{"compound": "Ti2AlSn", "space_group": "P4/mmm, tetragonal", "system": "Mo_Ti, 1 in 16", "method": "DFT-PBEsol", "density of states within about 0.4 eV of the Fermi level [states/eV per atom]": 0.751}
{"compound": "(001) BaAuBiSe3 surface", "space_group": "P2_1/m, monoclinic", "system": "9.1 Å film", "method": "hybrid DFT (HSE06)", "calculated band gap [eV]": 2.02}
{"compound": "chalcopyrite magnesium silicon diphosphide", "system": "Br_P, 1 in 32", "measured": "undoped MgSiP2 (chalcopyrite, I-42d): band gap = 2.34 eV (UV-vis-NIR transmittance)", "method": "HISS", "calculated widest gap near the Fermi level [eV]": 1.849, "calculated gap between filled and empty levels [eV]": 0.382}
{"compound": "Ag2ZnZrSe4", "space_group": "Fmm2, orthorhombic", "method": "DFT (r2SCAN)", "median energy of the optical transitions [eV]": 4.281}
{"compound": "half-Heusler ZrNiGe", "space_group": "F-43m", "system": "(110) surface, 4.1 Å film", "method": "MACE-MPA-0 (machine-learned potential)", "surface energy [J/m²]": 1.81}
{"compound": "La2ZnPtO6", "space_group": "R-3", "method": "DFT-PBEsol", "formation energy [eV per atom]": -2.27}
{"compound": "Ti2Nb3Ge3", "space_group": "P6_3/mcm, hexagonal", "system": "Hf_Ti, 1 in 8", "method": "HISS", "density of states within about 0.4 eV of the Fermi level [states/eV per atom]": 0.618}
{"compound": "Mg2HfZrN4", "space_group": "P2/m, monoclinic", "system": "Ga_Mg (site 1 of 2), 1 in 8", "method": "r2SCAN+D3(BJ)-ATM+SOC", "substitution energy [eV]": 2.95}